Simulation summary

ZrO2 (space group Pca21), (100) surface, 5.3 Å film by DFT (LDA) (remark: doubtful: it includes the strain energy of another functional's geometry) -> specific surface energy 1.6 J/m2; vs lab value: ZrO2 (monoclinic, P21/c): mean surface energy 3.4 J/m² (surface enthalpy, anhydrous surface, averaged over facets, calorimetry on nanoparticles)
LaScH₄ (space group R3̄m), point defect V_La⁰, 24-atom cell, chemical potentials of the pure elements by PET-OMat-S (machine-learned potential) -> E_form 2.8 eV
ordered HfSe₁.₅S₀.₅ (space group Cm) by DFT (LDA) -> calculated E_gap 0.2 eV; vs lab value: HfSe1.5S0.5 (alloy, P-3m1): band gap 1.35 eV (300 K, optical absorption edge)
ordered Mg₀.₇₅Zn₀.₂₅O(110) (space group P4/mmm), film 8.5 angstroms in thickness by DFT (r2SCAN) -> electron affinity χ 1.9 eV
ordered InSe₀.₅S₀.₅ (space group P3m1), free-standing 2D crystal, number of layers: 4 by PET-MAD-S 1.6+D3(BJ) (machine-learned potential) -> cleavage energy 0.3 J/m2
Zr₃NbC₄(112̄0) (space group R3̄m), film 6.6 angstroms in thickness by DFT (PBE) -> WF 3.2 eV
NbMoGe4 (space group Pmc21), Sn substituting for Ge (site 1 of 4), 12.5% Sn by DFT (PBEsol) -> density of electronic states g(E) within roughly 0.4 eV on either side of the Fermi level 0.395 states/eV per atom
ordered InP₀.₅Sb₀.₅(112̄0) (space group R3m), film 6.6 angstroms in thickness by DFT (PBEsol) -> average nearest-neighbor distance 2.604 Å, height difference between the highest and lowest nuclei in the film 5.195 Å, minimum nearest-neighbour distance 2.512 Å
ordered Hf₀.₅Zr₀.₅O₂(010) (space group P2₁/m), film 3.6 angstroms in thickness by DFT (PBEsol) -> calculated E_gap 3.6 eV
Al₃InBP₅ (space group Cm) by SevenNet-0 (machine-learned potential) -> G_H 33.31 GPa, aggregate Young's modulus Y (VRH) 88.84 GPa, highest Γ-point phonon frequency of the simulation cell 574.2 cm⁻¹, Poisson's ratio (Hill) 0.333, calculated Vickers hardness (empirical relation) 5.030 GPa, v_L (polycrystal) 6.599 km s⁻¹
Ga₅AlN₅P (space group R3), point defect V_N⁰ (site 1 of 3), supercell size: 24 atoms by DFT (LDA) (remark: doubtful) -> total magnetization of the cell 0.000 Bohr magnetons, maximum spin magnetic moment on a single atom 0.000 Bohr magnetons
Al₂NP (space group Pmn2₁) by DFT (PBEsol) -> formation enthalpy -0.8 eV atom⁻¹
Hf₂TiCN₂ (space group I4/mmm) by r²SCAN+SOC -> density of electronic states g(E) within roughly 0.2 eV on either side of the Fermi level 0.270 states/eV per atom
GaAl3N3P (space group P3m1), Si substituting for Al (next to 1 N), 1 in 12 by DFT (PBE) -> energy of substitution 0.8 eV
θ-Al₂Cu (space group I4/mcm) by WC -> density of electronic states g(E) within roughly 0.2 eV on either side of the Fermi level 0.347 states/eV per atom
wurtzite GaN (space group P63mc), (10-10) surface, 8.3 Å film by HSE06@PBE -> calculated E_gap 2.9 eV; vs lab value: bulk GaN (wurtzite, P63mc): band gap 3.4 eV (at Γ)
B2 ScRh (space group Pm-3m), neutral Rh-on-Sc antisite, 32-atom cell by LDA (VWN) (remark: doubtful) -> total magnetization of the cell 0.004 Bohr magnetons
BaSi (barium monosilicide) (space group Cmcm) by DFT (PBE) -> formation enthalpy -0.4 eV atom⁻¹; vs lab value: formation enthalpy -100 kJ/mol, or -0.519 eV per atom (give or take 0.03, by Knudsen effusion)
PdPt7Se8 (space group Pm) by DFT (PBEsol) -> average distance from Pd to its 4 nearest neighbors 2.452 Å, average distance from Pt to its 4 nearest neighbors 2.439 Å
AlGa₅Te₃Se₃, free-standing 2D crystal by DFT (LDA) (remark: doubtful: the cell and its end members may not have kept one structure) -> alloy formation energy referenced to the corresponding Al₂TeSe and Ga₂TeSe sheets 6.807 meV/atom
NaCl (sodium chloride), point defect V_Cl⁰, 54-atom simulation cell, Cl-rich chemical potentials by PET-OMat-S (machine-learned potential) -> E_form 3.8 eV
Ti₅SiN₈ (space group I4̄), point defect Liᵢ⁰, supercell size: 28 atoms by DFT (r2SCAN) -> maximum atomic displacement in the host lattice 0.303 Å
BiSbTe₃ (space group P2₁/m), free-standing 2D crystal, number of layers: 2 by HSEsol -> calculated E_gap 0.7 eV
ordered MgS₀.₅Se₀.₅ (space group P3m1) by HSE06@PBE -> calculated minimum direct band gap 3.671 eV